Simulation summary

1. Cs2AuPI6 (P4/mmm): r2SCAN crystallographic density Dx 5.325 g/cc, average nearest-neighbor distance 3.062 Å, length of lattice vector a 5.674 Å, c-axis length 12.16 Å, mean bond length between the P site and its 6 nearest neighbours 2.822 Å
2. TaAl5 (R-3c): PBEsol crystallographic density Dx 5.448 g/cc, average nearest-neighbor distance 2.741 Å, length of lattice vector a 5.017 Å, c-axis length 26.50 Å, mean bond length between the Ta site and its 12 nearest neighbours 2.826 Å
3. PtCd2 (Fm-3m): PBE crystallographic density Dx 10.45 g/cc, average nearest-neighbor distance 2.788 Å, length of lattice vector a 6.439 Å, mean bond length between the Cd site and its 4 nearest neighbours 2.788 Å
4. fluorite-type iridium oxide: r2SCAN (remark: doubtful) crystallographic density Dx 12.45 g/cc; vs experiment: IrO2 (tetragonal, P42/mnm): density 11.66 g/cm³
5. Al2H3P3O9 (P63/m): PBE crystallographic density Dx 2.423 g/cc, average nearest-neighbor distance 1.526 Å, length of lattice vector a 8.042 Å, c-axis length 7.192 Å, mean bond length between the Al site and its 6 nearest neighbours 1.916 Å; vs experiment: a = 7.858, c = 7.086 Å (293 K, diffraction)
6. La2SSe2 (P-6m2): PBE crystallographic density Dx 4.425 g/cc, average nearest-neighbor distance 2.923 Å, length of lattice vector a 4.635 Å, c-axis length 9.437 Å, average first-shell bond length around the La site 2.991 Å
7. tin selenide (SnSe) (Pnma): PBEsol crystallographic density Dx 6.389 g/cc, average nearest-neighbor distance 2.766 Å, length of lattice vector a 8.168 Å, lattice parameter b 4.130 Å, c-axis length 6.092 Å, mean bond length between the Sn site and its 8 nearest neighbours 3.153 Å; vs experiment: density 6.179 g/cm³ (273 K), a = 11.515, b = 4.159, c = 4.451 Å (on the paper's own axes)
8. LuAg2In (Fm-3m): PBEsol crystallographic density Dx 10.72 g/cc, average nearest-neighbor distance 2.941 Å, length of lattice vector a 6.791 Å, mean bond length between the Ag site and its 8 nearest neighbours 2.941 Å
9. ScAlN2 (P4/mmm): PBE crystallographic density Dx 4.086 g/cc, average nearest-neighbor distance 2.162 Å, length of lattice vector a 3.058 Å, c-axis length 4.343 Å, mean bond length between the Al site and its 6 nearest neighbours 2.165 Å
10. GaAl2As3 (P3m1): PBEsol crystallographic density Dx 4.218 g/cc, average nearest-neighbor distance 2.457 Å, length of lattice vector a 4.014 Å, c-axis length 9.829 Å, mean bond length between the As site and its 4 nearest neighbours 2.458 Å
11. PbSiPAs (R3m): rev-vdW-DF2 crystallographic density Dx 6.045 g/cc, average nearest-neighbor distance 2.445 Å, length of lattice vector a 3.437 Å, c-axis length 27.49 Å, mean bond length between the Si site and its 4 nearest neighbours 2.284 Å
12. MgAlGaO4 (Imma): PBEsol crystallographic density Dx 4.396 g/cc, average nearest-neighbor distance 1.941 Å, length of lattice vector a 5.780 Å, lattice parameter b 5.858 Å, c-axis length 8.256 Å, mean bond length between the Al site and its 6 nearest neighbours 1.933 Å
13. In2AlGaSe6 (P1): PBEsol crystallographic density Dx 4.947 g/cc, average nearest-neighbor distance 2.418 Å, length of lattice vector a 6.918 Å, lattice parameter b 6.924 Å, c-axis length 7.523 Å, average first-shell bond length around the Se site 2.516 Å
14. Ga2AlSb3 (I-4m2): PBEsol crystallographic density Dx 5.105 g/cc, average nearest-neighbor distance 2.653 Å, length of lattice vector a 4.338 Å, c-axis length 18.38 Å, mean bond length between the Sb site and its 4 nearest neighbours 2.655 Å
15. Sr2ZrTiO6 (Fm-3m): PBE crystallographic density Dx 5.118 g/cc, average nearest-neighbor distance 2.160 Å, length of lattice vector a 8.105 Å, mean bond length between the Sr site and its 5 nearest neighbours 2.866 Å
16. δ-vanadium nitride: PBEsol crystallographic density Dx 6.371 g/cc, average nearest-neighbor distance 2.038 Å, length of lattice vector a 4.076 Å, mean bond length between the V site and its 6 nearest neighbours 2.038 Å; vs experiment: density 6.102 g/cm³ (B1 rock-salt, calculated from X-ray lattice constant), a = 4.14 Å (cF8)
17. CdSi2 (R-3m): PBEsol crystallographic density Dx 4.675 g/cc, average nearest-neighbor distance 2.557 Å, length of lattice vector a 3.733 Å, c-axis length 14.89 Å, mean bond length between the Cd site and its 8 nearest neighbours 2.943 Å
18. ZrWSi2 (Pmmm): PBEsol crystallographic density Dx 8.728 g/cc, average nearest-neighbor distance 2.624 Å, length of lattice vector a 3.476 Å, lattice parameter b 3.933 Å, c-axis length 4.610 Å, mean bond length between the W site and its 12 nearest neighbours 2.847 Å
19. wurtzite zinc telluride: r2SCAN crystallographic density Dx 5.604 g/cc, average nearest-neighbor distance 2.647 Å, length of lattice vector a 4.312 Å, c-axis length 7.100 Å, mean bond length between the Te site and its 4 nearest neighbours 2.648 Å; vs experiment: a = 4.31, c = 7.09 Å (wurtzite, 298 K); ZnTe (F-43m): density 5.72 g/cm³
20. Sc3AlO6 (R-3): r2SCAN crystallographic density Dx 3.914 g/cc, average nearest-neighbor distance 1.990 Å, length of lattice vector a 5.193 Å, c-axis length 28.11 Å, mean bond length between the Sc site and its 6 nearest neighbours 2.123 Å
21. GeMoCS (P-6m2): PBE crystallographic density Dx 6.704 g/cc, average nearest-neighbor distance 2.299 Å, length of lattice vector a 3.180 Å, c-axis length 12.03 Å, mean bond length between the Ge site and its 3 nearest neighbours 2.197 Å
22. CaSrO2 (P4/mmm): PBEsol crystallographic density Dx 3.842 g/cc, average nearest-neighbor distance 2.428 Å, length of lattice vector a 4.594 Å, c-axis length 3.270 Å, mean bond length between the Sr site and its 4 nearest neighbours 2.297 Å
23. Li2FeS3 (C2/m): PBEsol crystallographic density Dx 3.112 g/cc, average nearest-neighbor distance 2.332 Å, length of lattice vector a 5.946 Å, lattice parameter b 10.34 Å, c-axis length 6.104 Å, interaxial angle β in the conventional cell 109.3 degrees
24. MgCuAl4O8 (F-43m): PBEsol crystallographic density Dx 4.044 g/cc, average nearest-neighbor distance 1.922 Å, length of lattice vector a 8.102 Å, mean bond length between the Cu site and its 4 nearest neighbours 1.952 Å